First-principles data

RuCu$_{3}$Al$_{4}$ (P4/mmm); HSE06 hybrid DFT; lowest zone-centre optic mode frequency (negative when imaginary) 93.68 cm-1
HfTe (P$\bar{6}$m2); SCAN; atomic volume 22.8 A^3/atom
Zr3C (R-3c); r2SCAN meta-GGA; phonon-limited basal-plane resistivity at 300 K 116.2 μΩ cm; phonon-limited resistivity along the c axis at 300 K 85.99 μΩ cm; electron-phonon interaction constant lambda 0.698; mean free path of electrons at 300 K 2.066 nm
Ti$_{2}$ZrRh (P4/mmm); r2SCAN meta-GGA; calculated bandgap energy 0.00 eV
AgHg$_{2}$InS$_{4}$ (I$\bar{4}$2m); HSE06 hybrid DFT; E$_{form}$ -0.38 eV atom⁻¹
PbHgTe$_{2}$ (Pmn2$_{1}$), under 1 GPa pressure; HSE06 hybrid DFT; calculated bandgap energy 0.56 eV
ordered PtSn$_{0.25}$Si$_{0.75}$S (P1); DFT (PBEsol); effective mass of electrons 0.27 m0
magnesium selenide (R3m), under uniaxial strain of +1% in the [1$\bar{1}$00] direction; revTPSS; atomic volume 26.6 A^3/atom
ordered AgSi$_{0.5}$Sn$_{0.5}$ (P4/mmm); DFT-LDA; atomic volume 18.0 A^3/atom
Cs$_{2}$SnBr$_{2}$Cl$_{2}$I$_{2}$ (Fmmm); r2SCAN meta-GGA; effective mass of electrons 0.41 m0
L12 Fe3Ga (Pm-3m); HSE06 hybrid DFT; atomic volume 12.7 A^3/atom; vs measured: volume 12.67 Å³/atom (diffraction)
cubic RuScBa2O6 (Fm-3m); HSE06 hybrid DFT (remark: not the ground state); magnetic moment 0.30 μB per atom
Rb$_{2}$GeCl$_{2}$Br$_{4}$ (C2/m); r2SCAN meta-GGA; average distance from the Ge site to its 6 nearest neighbors 2.436 Å
KSnAlF$_{6}$ (P1); r2SCAN meta-GGA (remark: doubtful); effective mass of electrons 0.74 m0
ordered In$_{0.5}$Al$_{0.5}$P$_{0.5}$As$_{0.5}$ (Pmm2), biaxial ε$_{∥}$ = +1%, (001) plane; PET-OMAD-S (machine-learned potential); elastic strain energy 1.312 meV atom⁻¹; mean in-plane normal stress in the tension-positive convention 0.869 GPa
Ta$_{2}$ZrAsP$_{2}$ (Amm2); PET-MAD-S 1.6 (machine-learned potential); E$_{form}$ -1.05 eV atom⁻¹
Mo4Si2CN (P-3m1); r2SCAN+SOC; atomic volume 12.6 A^3/atom
LiSr$_{2}$AgP$_{2}$ (P$\bar{6}$m2); BEEF-vdW; lowest zone-centre optic mode frequency (negative when imaginary) 28.33 cm-1
Ga4P2AsSb (Pmm2); GFN1-xTB (tight binding); Hill shear modulus 31.53 GPa; aggregate Young's modulus Y (VRH) 81.02 GPa; Hill-averaged Poisson ratio 0.285; Vickers hardness H$_{V}$ from an empirical formula 4.761 GPa; longitudinal sound speed in the polycrystalline material 4.778 km/s; v$_{t}$ (polycrystal) 2.620 km/s
YSc$_{2}$Al$_{2}$N$_{5}$ (Cm); r2SCAN+D3(BJ) (remark: doubtful: it includes the strain energy of another functional's geometry); E$_{form}$ -1.73 eV atom⁻¹
HfPdCuIn (F$\bar{4}$3m); r2SCAN-L; atomic volume 17.0 A^3/atom
ZnC4H4SeS3 (P1); HSE06 hybrid DFT (remark: doubtful: it includes the strain energy of another functional's geometry); formation energy referenced to the C2 phases of ZnC$_{4}$H$_{4}$S$_{4}$ and ZnC$_{4}$H$_{4}$Se$_{4}$ 1.337 meV atom⁻¹
Nb$_{3}$ZrTi$_{2}$N$_{6}$ (P4/mmm); DFT (PBEsol); atomic volume 10.4 A^3/atom
V$_{4}$C$_{2}$AsSe (P$\bar{6}$m2); r2SCAN meta-GGA; phonon-limited basal-plane resistivity at 300 K 49.25 μΩ cm; phonon-limited resistivity along the c axis at 300 K 44.63 μΩ cm; electron-phonon interaction constant lambda 0.602; mean free path of electrons at 300 K 2.876 nm